DFT results

monoclinic ZrO2 [P21/c] by GGA-PBEsol -> volume 11.6 Å³ per atom; vs observed: volume 11.72 Å³/atom (diffraction)
FeB-type TiSi [Pnma] by SevenNet-l3i5 (machine-learned potential) -> volume 14.9 Å³ per atom
cubic ZrPtSi [F-43m] by GGA-PBEsol -> volume 18.7 Å³ per atom; vs observed: ZrPtSi (Pnma): volume 16.17 Å³/atom (295 K, diffraction)
InGaO3 [R3c] by GGA-PBE -> volume 11.7 Å³ per atom; vs observed: InGaO3 (P63/mmc): volume 11.42 Å³/atom (diffraction)
monoclinic ordered In0.75Al0.25N [Pm] by GGA-PBE -> volume 14.6 Å³ per atom
monoclinic PdNi3Si4 [Pm] by MACE-MPA-0 (machine-learned potential) -> volume 12.8 Å³ per atom
tetragonal Ba2F2ClI [P4mm] by r²SCAN -> volume 27.4 Å³ per atom
cubic Hf2RuNi [Fm-3m] by SevenNet-l3i5 (machine-learned potential) -> volume 16.7 Å³ per atom
NiCuAl3 [P3m1] by SevenNet-l3i5 (machine-learned potential) -> volume 14.3 Å³ per atom
beta′-AgZn [Pm-3m] by GGA-PBE -> volume 16.1 Å³ per atom; vs observed: volume 15.72 Å³/atom (diffraction)
monoclinic ordered Ga1.5Al0.5O3 [Cm] by GGA-PBEsol -> volume 10.3 Å³ per atom
rhombohedral Au3Y3SeS5 [R3] by GGA-PBE -> volume 25.2 Å³ per atom